First-principles data

Formula & Symmetry & Theory & Result & experiment \\
\hline
hexagonal V5Si3B & P63/mcm & DFT (r2SCAN) & magnetic moment per atom 0.00 Bohr magnetons per atom & - \\
cubic Cs2NaMoF6 & Fm-3m & r2SCAN+U & modulus of volume elasticity 42 GPa; shear modulus 22 GPa; elastic modulus 56 GPa & - \\
monoclinic BaAg2CdSb2 & P21/m & the learned potential PET-MAD, at its own relaxed structure and not DFT's & volume from machine-learning force field relaxation without DFT refinement 27.10 Å³ per atom; formation energy after relaxation with a machine-learned potential only -0.488 eV per atom; energy above hull after MLIP-only relaxation 44 meV per atom & - \\
monoclinic La(OH)3·H2O & Cm & r2SCAN+rVV10 & magnetic moment per atom 0.00 Bohr magnetons per atom & - \\
monoclinic HfTa3B4 & Pm & DFT (r2SCAN) & volume 11.6 Å³ per atom & - \\
monoclinic CsCuThSe3 & P21/m & DFT (r2SCAN) & magnetic moment per atom 0.00 Bohr magnetons per atom & - \\
monoclinic Rb2TlLuF6 & P21/c & hybrid DFT (HSE06) & calculated min. direct gap 6.42 eV; D_calc 5.24 g cm⁻³; signed distance to the hull of all other phases (positive above) 3 meV per atom & - \\
triclinic Tl4SnSe2S2 & P-1 & DFT (r2SCAN) & magnetic moment per atom 0.00 Bohr magnetons per atom & - \\
Cs2KYF6 & Fm-3m & hybrid DFT (HSE06) & magnetic moment per atom 0.00 Bohr magnetons per atom & - \\
tetragonal K4Mn3F12 & I4/mmm & DFT (PBE) & volume 15.6 Å³ per atom & K4Mn3F12 (I41/amd): volume 14.97 Å³/atom (diffraction) \\
wolframite-type manganese molybdate & P2/c & r2SCAN+U & largest strain induced by full lithium uptake 13.4 % & - \\
orthorhombic LiTa2WB6 & Amm2 & DFT (PBE) & enthalpy of formation -0.53 eV per atom & - \\